Compound & Space group & System & Functional & Remark & Result & experiment \\
\hline
Mo$_4$SSe$_4$Te$_3$ & P3m1 & - & r2SCAN+rVV10 & - & average volume per atom 22.1 Å3/atom & - \\
PbMgSeTe & R3m & - & DFT (PBE) & - & ρ$_{calc}$ 6.459 g/cm3; average nearest-neighbor distance ⟨d$_{NN}$⟩ 2.952 Å; lattice parameter a 4.271 Å; unit cell dimension c 21.38 Å; average distance from the Mg site to its 6 nearest neighbors 2.920 Å & - \\
GeSc$_2$SeTe$_3$ & Imm2 & +3% axial strain in the [010] direction & DFT (PBEsol) & doubtful: the gap is so narrow that the bands may be crossed or inverted & computed direct band gap 0.190 eV & - \\
HgCu$_3$NiCo$_3$ & P$\bar{6}$m2 & - & LDA (VWN) & - & computed band gap E$_g$ 0.00 eV & - \\
alpha-Ta2C & P-3m1 & at 5 GPa & SCAN & - & DOS near E$_F$ (about ±0.2 eV) 0.226 states/eV per atom & - \\
ScInN2 & P-3m1 & - & DFT (r2SCAN) & - & hole eff. mass (directional harmonic avg.) 0.428 m_0; total energy with respect to the P3m1-ordered phase -7.522 meV per atom & - \\
TaCu$_3$Se$_2$S$_2$ & Cmm2 & +2% biaxial strain parallel to (001) & DFT (PBE) & - & average volume per atom 23.2 Å3/atom & - \\
NbTaLi$_2$O$_6$ & R3 & -1.2% biaxial strain parallel to (0001) & GLLB-SC & - & computed band gap E$_g$ 6.08 eV & - \\
IrRhNiAl3 & P4mm & - & DFT (PBEsol) & - & formation energy -0.90 eV atom⁻¹ & - \\
rock salt TiC & Fm$\bar{3}$m & - & GFN1-xTB (tight binding) & - & average volume per atom 9.8 Å3/atom & volume = 10.13 Å³/atom (diffraction) \\
Si$_2$N$_2$O & Cmc2$_1$ & -1.2% biaxial strain parallel to (001) & DFT (r2SCAN) & - & computed band gap E$_g$ 5.65 eV & - \\
V$_3$NbO$_8$ & Immm & - & DFT (PBEsol) & - & average volume per atom 10.2 Å3/atom & - \\
ZrHfAs$_4$ & Pmn2$_1$ & -1.5% biaxial strain parallel to (100) & DFT (LDA) & - & lattice parameter a 3.684 Å; cell length b 6.613 Å; unit cell dimension c 8.768 Å; ρ$_{calc}$ 8.853 g/cm3; average nearest-neighbor distance ⟨d$_{NN}$⟩ 2.667 Å; shortest Zr–neighbor distance in the first coordination shell 2.690 Å & - \\
wurtzite CuCl & - & -2% axial strain in the [11$\bar{2}$0] direction & DFT (PBE) & - & total energy per atom referenced to zero strain 0.809 meV per atom; axial stress under uniaxial loading (tensile positive) -0.561 GPa & - \\
IrRu$_3$ & Pmm2 & +3% biaxial strain parallel to (001) & DFT (PBE) & doubtful & mean Fermi speed 5.027 10⁵ m/s & - \\
Janus SnSSe & - & - & DFT (PBE) & doubtful: it includes the strain energy of another functional's geometry & formation energy -0.32 eV atom⁻¹ & - \\
Co$_3$Hf$_3$GeSi$_2$ & P$\bar{6}$ & - & MACE-MPA-0 (machine-learned potential) & - & elastic stiffness constant C$_{44}$ 135.8 GPa; Hill-averaged Poisson ratio 0.288; longitudinal wave speed c$_L$ in a polycrystal 5.444 km/s; S-wave velocity of the polycrystalline material 2.969 km/s; Debye temperature from elastic wave velocities 401.7 K & - \\
Bi$_2$Fe$_2$CuAu & P$\bar{4}$m2 & - & MACE-MPA-0 (machine-learned potential) & doubtful: it relaxed to a cell whose proportions differ from the given one's by over 8% & bulk modulus K 76 GPa & - \\
AlBN2 & Amm2 & - & HSE03 & - & computed band gap E$_g$ 3.60 eV & - \\
Al$_4$InN$_5$ & R$\bar{3}$m & - & DFT (PBEsol) & - & lattice parameter a 2.946 Å; unit cell dimension c 36.45 Å; ρ$_{calc}$ 5.325 g/cm3; average nearest-neighbor distance ⟨d$_{NN}$⟩ 2.067 Å; shortest In–neighbor distance in the first coordination shell 2.253 Å; d$_{max}$ from In to its first coordination shell 2.253 Å & - \\
GaSc$_4$Y$_3$N$_8$ & Pm & - & PET-OMat-S (machine-learned potential) & - & average volume per atom 12.7 Å3/atom & - \\
B11 ZrAg & P4/nmm & - & rev-vdW-DF2 & - & DOS near E$_F$ (about ±0.2 eV) 0.560 states/eV per atom; mean Fermi speed 4.977 10⁵ m/s & - \\
rock salt MgTe & - & +2% axial strain in the [111] direction & PET-OMAD-S+D3(BJ) (machine-learned potential) & - & total energy per atom referenced to zero strain 2.045 meV per atom; axial stress under uniaxial loading (tensile positive) 1.360 GPa & - \\
cubic diamond (C) & - & -3% biaxial strain parallel to (001) & DFT (PBE) & - & electron effective mass m* 0.40 m_0 & unstrained C (diamond, Fd-3m): electron mass = 0.386 m_e (single crystal, conductivity, time-resolved cyclotron resonance) \\
Zn2Cd4SeTe5 & Pmm2 & - & PBE0@PBE & - & computed direct band gap 2.120 eV & - \\
TiZrPb$_2$O$_6$ & Imm2 & - & LDA+U & without LO-TO splitting & ω$_{max}$(Γ) 826 cm⁻¹ & - \\
SnHfPb$_2$O$_6$ & P4/mmm & - & MS2 & - & computed band gap E$_g$ 2.55 eV & - \\
ZnMgO$_2$ & P3m1 & - & revPBE & doubtful: it includes the strain energy of another functional's geometry & ΔE relative to C2/m -62.21 meV per atom & - \\
In$_2$Ag$_2$GeS$_6$ & Cc & under +2.25% shear between [010] and [001] & DFT (LDA) & - & computed direct band gap 0.579 eV & unstrained In2Ag2GeS6 (Cc): optical gap = 2.0 eV (single crystal, 200 K) \\
Al$_2$Ga$_2$SiO$_8$ & C2/m & (001) plane strained biaxially by +1.6%, remaining dimensions unchanged & DFT (PBE) & - & electron effective mass m* 0.35 m_0 & - \\
MoSTe & P3m1 & +1.6% biaxial strain parallel to (0001) & PBE+D3(BJ) & - & lattice parameter a 3.373 Å; unit cell dimension c 25.55 Å; ρ$_{calc}$ 6.745 g/cm3; average nearest-neighbor distance ⟨d$_{NN}$⟩ 2.549 Å; shortest Mo–neighbor distance in the first coordination shell 2.426 Å; d$_{max}$ from Mo to its first coordination shell 2.720 Å & - \\
LiBiCr4O8 & I-4m2 & +3.6% uniaxial strain along [100] & DFT (PBEsol) & - & net magnetic moment μ 0.00 μB per atom & - \\